Rb2AgTaS4 (Fddd): calculated and measured properties

Volume: calculated: DFT (PBE) 31.46 Å³/atom; PET-OMAD-S (machine-learned potential) 28.94 Å³/atom; r2SCAN+rVV10 28.99 Å³/atom; HSEsol 29.26 Å³/atom; r2SCAN meta-GGA 30.25 Å³/atom; DFT (PBEsol) 28.76 Å³/atom; r2SCANh 30.27 Å³/atom; HSE06 hybrid DFT 31.19 Å³/atom; PET-MAD-S 1.6 (machine-learned potential) 30.09 Å³/atom | lab: 29.64 Å³/atom (diffraction)